tungstic oxide in Cmcm, uniaxially strained by -1% along [100]; MACE-MPA-0 (machine-learned potential); mean atomic volume 14.4 Å3/atom; vs measured: unstrained WO3 (P21/c): volume = 13.22 Å³/atom (diffraction)
GeSi3O8 in C2; rigid-ion Morse (force field); mean atomic volume 14.5 Å3/atom
TiTaC2 in R-3m, biaxially strained by -3% in the (0001) plane; PET-OMat-S (machine-learned potential); mean atomic volume 10.3 Å3/atom
Mg5Hg3S4Se4 in R3m, biaxially strained by -3% in the (0001) plane; PET-OMAD-S (machine-learned potential); mean atomic volume 24.5 Å3/atom
TiZr2N3 in P-3m1; SevenNet-l3i5 (machine-learned potential); mean atomic volume 11.4 Å3/atom
Mn2FeCo in Pmmm; MEAM (force field) (remark: doubtful: it relaxed to a cell whose proportions differ from the given one's by over 8%); mean atomic volume 11.8 Å3/atom
PdPt2 in Immm; vdW-DF2; mean atomic volume 17.2 Å3/atom
MgCdCo4O6 in Cm; PBE (remark: not the ground state); mean atomic volume 12.7 Å3/atom
AlB2-type zirconium boride in P6/mmm; rev-vdW-DF2; mean atomic volume 10.3 Å3/atom; vs measured: volume = 10.18 Å³/atom (diffraction)
SnV2CGe2 in P3m1; rev-vdW-DF2; mean atomic volume 17.1 Å3/atom
HfVO4 in R-3m; PET-OMat-S (machine-learned potential); mean atomic volume 10.1 Å3/atom
aurivilliusite (Hg2OI), uniaxially strained by +0.8% along [100]; LDA; mean atomic volume 24.2 Å3/atom; vs measured: unstrained Hg2OI (C2/c): volume = 25.21 Å³/atom (diffraction)